Computed values

compound; space group; case; functional; remark; result; expt.
monoclinic Y2Al3B3N8; #6; -; PET-OMat-S+D3(BJ) (machine-learned potential); -; lowest zone-center optical phonon frequency (negative if imaginary) -387.7 cm⁻¹; -
HfZrTi2Ge2Si6; C2; -; LDA; -; calculated VBM–CBM gap 0.00 eV; -
tetragonal MgCdS2; #123; -; GGA-PBE; doubtful: it includes the strain energy of another functional's geometry; formation energy from the elements -0.95 eV per atom; -
rhombohedral CaZnSeTe; #160; -; HSE06@PBE; -; calculated minimum direct energy gap 2.072 eV; -
monoclinic ScTi4TaGa8; #12; under uniaxial strain of -2% in the [001] direction; GGA-PBE; -; atomic volume 16.4 Å^3/atom; -
hexagonal CdIn2SiO6; #187; -; MACE-MPA-0 (machine-learned potential); without LO-TO splitting; top zone-centre optical mode 1007 cm⁻¹; -
Ga2AlPAs2; Pm; +1% biaxial strain in the (001) plane; GGA-PBEsol; -; me* 0.16 m_e; -
orthorhombic ZrTi3O8; #21; -; rSCAN; doubtful: it includes the strain energy of another functional's geometry; formation energy from the elements -3.40 eV per atom; -
monoclinic GePb3C3Sn; #6; biaxial ε∥ = +2%, (100) plane; GGA-PBEsol; -; "largest Pb–ligand distance in the first coordination shell 2.590 Å; ε⊥ (normal to the (100) plane) -1.225 %"; -
In3Ga3Se4Te2; -; freestanding sheet; rev-vdW-DF2; -; calculated VBM–CBM gap 1.29 eV; -
orthorhombic La2ScTaO7; #65; -; MACE-MPA-0 (machine-learned potential); without LO-TO splitting; top zone-centre optical mode 716 cm⁻¹; -
rock-salt CsBr; #225; -; GGA-PBEsol; -; calculated minimum direct energy gap 4.344 eV; CsBr (Pm-3m): band gap 7.3 eV
BiSbTe3; Immm; -; SevenNet-l3i5 (machine-learned potential); -; lowest zone-center optical phonon frequency (negative if imaginary) 11.50 cm⁻¹; -
monoclinic Sc2GaIn3N6; #8; biaxial ε∥ = -2%, (100) plane; GGA-PBEsol; -; "a 14.25 Å; unit cell dimension b 3.159 Å; length of lattice vector c 6.246 Å; density ρ 7.134 g/cm³; average nearest-neighbour interatomic distance 2.206 Å; shortest In nearest-neighbour distance 2.216 Å"; -
tetragonal Zr2HfSe6; #139; at 6 gigapascals; WC; -; average DOS within approximately ±0.2 eV of the Fermi level 0.478 states/eV per atom; -
monoclinic RuPtGeSi; #4; -; GGA-PBEsol; -; formation energy from the elements -0.45 eV per atom; -
hexagonal TlIn2; #191; -; GGA-PBEsol; -; "density ρ 8.877 g/cm³; average nearest-neighbour interatomic distance 3.152 Å; a 5.299 Å; length of lattice vector c 3.338 Å; average nearest-neighbor distance at the 11-coordinate In site 3.342 Å"; -
ZrTi2; P6/mmm; +1.5% biaxial strain in the (0001) plane; SevenNet-0 (machine-learned potential); -; lowest zone-center optical phonon frequency (negative if imaginary) -56.38 cm⁻¹; -
hexagonal FeSb; #194; FM ordering; GGA-PBE; -; "average DOS within approximately ±0.4 eV of the Fermi level 0.974 states/eV per atom; spin polarization P close to the Fermi level -42.63 %; max. atomic spin moment ms 1.395 μ_B"; -
tetragonal Sr2HfSnO6; #87; -; PW91; -; me* 0.38 m_e; -
hexagonal LiNa2CuSe2; #187; under biaxial strain of +1% in the (0001) plane, other dimensions fixed; SevenNet-l3i5 (machine-learned potential); without LO-TO splitting; top zone-centre optical mode 408 cm⁻¹; -
WMoS4; -; sheet; r²SCAN; -; E_vac − E_CBM 4.25 eV; -
tetragonal Ce2RuBiO6; #123; -; SevenNet-0 (machine-learned potential); without LO-TO splitting; top zone-centre optical mode 623 cm⁻¹; -
monoclinic LuAlO3; #8; -; MACE-MPA-0+D3(BJ) (machine-learned potential); -; formation energy from the elements -3.50 eV per atom; -